{"formula": "ordered Ge0.375Sn0.5Si0.125", "sg": "#8", "xc": "PW91", "density of states within about 0.4 eV of the Fermi energy [states/eV per atom]": 0.114}
{"formula": "CdCuSe2", "sg": "R3m", "case": "Cl substituting for Se (next to 1 Cd and 3 Cu), 12.5% Cl", "xc": "PBE+SOC", "density of states within about 0.4 eV of the Fermi energy [states/eV per atom]": 0.503}
{"formula": "ThNi2Ge2", "sg": "#139", "case": "Sb_{Ge}, under +0.75% of biaxial strain in the (001) plane (on the ordered crystal's own axes), 10% Sb", "xc": "PBEsol", "density of states within about 0.4 eV of the Fermi energy [states/eV per atom]": 0.574}
{"formula": "Cu2H", "sg": "#12", "xc": "r²SCAN", "density of states within about 0.4 eV of the Fermi energy [states/eV per atom]": 0.155}
{"formula": "RuCuAl2", "sg": "#67", "case": "Pd_{Cu}, 1 in 8", "xc": "LDA", "density of states within about 0.4 eV of the Fermi energy [states/eV per atom]": 0.480}
{"formula": "HfNbAl6", "sg": "#12", "case": "Fe_{Al} (next to 8 Al, 3 Hf and 1 Nb), 1 in 18", "xc": "r²SCAN", "density of states within about 0.4 eV of the Fermi energy [states/eV per atom]": 0.317, "DOS spin polarization near EF [%]": 4.65, "cell spin magnetic moment [μB]": 2.654, "maximum site-projected spin moment [μB]": 2.872}
{"formula": "CsCl-type ZrRu", "xc": "optB86b-vdW", "density of states within about 0.4 eV of the Fermi energy [states/eV per atom]": 0.377}
{"formula": "LaMnSi", "sg": "P4/nmm", "lab value": "ordered moment 3.27 μB (powder, for Mn, 1.4 K, neutron diffraction)", "xc": "PBE", "density of states within about 0.4 eV of the Fermi energy [states/eV per atom]": 0.819, "DOS spin polarization near EF [%]": -46.34, "maximum site-projected spin moment [μB]": 1.965}
{"formula": "CoNi2Si6", "sg": "P-3m1", "case": "neutral Si vacancy (next to 1 Co and 3 Ni), 36-atom cell", "xc": "PBEsol", "density of states within about 0.4 eV of the Fermi energy [states/eV per atom]": 0.252}
{"formula": "NiAgCu2", "sg": "#11", "case": "Li_{Cu} (next to 9 Cu and 3 Ni), 6.25% Li", "xc": "r²SCAN", "density of states within about 0.4 eV of the Fermi energy [states/eV per atom]": 0.561}
{"formula": "AgSn2", "sg": "Fm-3m", "case": "Al substituting for Sn, 1 in 16", "xc": "rev-vdW-DF2", "remark": "doubtful", "density of states within about 0.4 eV of the Fermi energy [states/eV per atom]": 0.475}
{"formula": "tungsten", "case": "V_{W}×, 32-atom cell", "xc": "revTPSS", "density of states within about 0.4 eV of the Fermi energy [states/eV per atom]": 0.469}
{"formula": "ordered Hf0.75Zr0.25N", "sg": "#47", "xc": "PBEsol", "density of states within about 0.4 eV of the Fermi energy [states/eV per atom]": 0.289}
{"formula": "B1 aluminum arsenide", "xc": "r²SCAN", "density of states within about 0.4 eV of the Fermi energy [states/eV per atom]": 0.315}
{"formula": "Li5CdAg6Sn4", "sg": "#42", "xc": "PBE", "density of states within about 0.4 eV of the Fermi energy [states/eV per atom]": 0.278, "ΔE_mix vs. Pmm2 Li3Ag3Sn2 and Pmm2 Cd3Ag3Sn2 [meV/atom]": -16.50}
{"formula": "Ti2CN", "sg": "#166", "xc": "AM05", "density of states within about 0.4 eV of the Fermi energy [states/eV per atom]": 0.302}